DFT results

As measured, LiI (Fm-3m) has a bulk modulus of 17.1 GPa (ultrasonics). According to r2SCAN+D3, rock-salt LiI has a B_0 of 23 GPa. At the r2SCAN0 level, half-Heusler HfCoSb (space group F-43m, no. 216) shows a B_0 of 166 GPa. In the lab, WSi2 (I4/mmm) shows a bulk modulus of 222 GPa. According to r2SCAN0, tetragonal WSi2 has a B_0 of 254 GPa. As measured, KCN (cubic, Fm-3m) has a bulk modulus of 14.3 GPa (single crystal, 298 K, derived from single-crystal elastic constants). At the B3LYP, Reuss's bound, as under hydrostatic pressure level, KCN (space group Pmmn, no. 59) shows a B_0 of 15 GPa. Measurements on BiFeO3 (R3c) find a bulk modulus of 100 GPa (powder, synchrotron XRD in a diamond anvil cell at room temperature). According to BEEF-vdW, rhombohedral BiFeO3 (space group R3c, no. 161) has a B_0 of 88 GPa. Experimentally, Cd (P63/mmc) has a bulk modulus of 42 GPa (powder, high-pressure X-ray diffraction to 174 GPa). At the r2SCAN, Reuss's bound, as under hydrostatic pressure level, hcp Cd (space group P63/mmc) shows a B_0 of 41 GPa. Experimentally, ZnSnP2 (I-42d) has a bulk modulus of 69.4 GPa (chalcopyrite, 298 K). According to r2SCAN0, chalcopyrite ZnSnP2 (space group I-42d, no. 122) has a B_0 of 78 GPa. Experimentally, MoSi2 (I4/mmm) has a bulk modulus of 210 GPa. According to DFT (PBEsol), tetragonal MoSi2 has a B_0 of 221 GPa. As measured, MoSe2 (P63/mmc) has a bulk modulus of 45.7 GPa (2H, high-pressure X-ray diffraction). At the optB88-vdW, Reuss's bound, as under hydrostatic pressure level, 2H-MoSe2 shows a B_0 of 37 GPa. When NiS (P63/mmc) is measured, the bulk modulus is 156 GPa (NiAs type, isothermal, powder XRD). According to B3LYP, NiAs-type NiS has a B_0 of 96 GPa. In the lab, Cr2GeC (P63/mmc) shows a bulk modulus of 182 GPa (MAX phase). At the rev-vdW-DF2 level, Cr2GeC MAX phase (space group P63/mmc, no. 194) shows a B_0 of 194 GPa. As measured, TbVO4 (I41/amd) has a bulk modulus of 122 GPa (zircon, powder, 300 K, high-pressure synchrotron XRD). At the vdW-DF2 level, TbVO4 (space group I41/amd) shows a B_0 of 124 GPa. Experimentally, KMgF3 (Pm-3m) has a bulk modulus of 75.6 GPa (cubic perovskite, 298 K, adiabatic, from single-crystal elastic constants, ultrasonic pulse). At the r2SCAN, Reuss's bound at 300 K level, cubic perovskite KMgF3 shows a B_0 of 72 GPa. As measured, YCrO4 (I41/amd) has a bulk modulus of 136 GPa (zircon, powder, 300 K, high-pressure XRD). At the revPBE, Reuss's bound, as under hydrostatic pressure level, zircon-type YCrO4 shows a B_0 of 110 GPa. As measured, EuTe (Fm-3m) has a bulk modulus of 40 GPa (high-pressure compression). According to hybrid DFT (HSE06), rock-salt EuTe (space group Fm-3m, no. 225) has a B_0 of 34 GPa. When CaMgSiO4 (Pnma) is measured, the bulk modulus is 113 GPa (monticellite, single crystal, pressure derivative assumed 4, static compression XRD). At the DFT (r2SCAN) level, monticellite (CaMgSiO4) shows a B_0 of 111 GPa.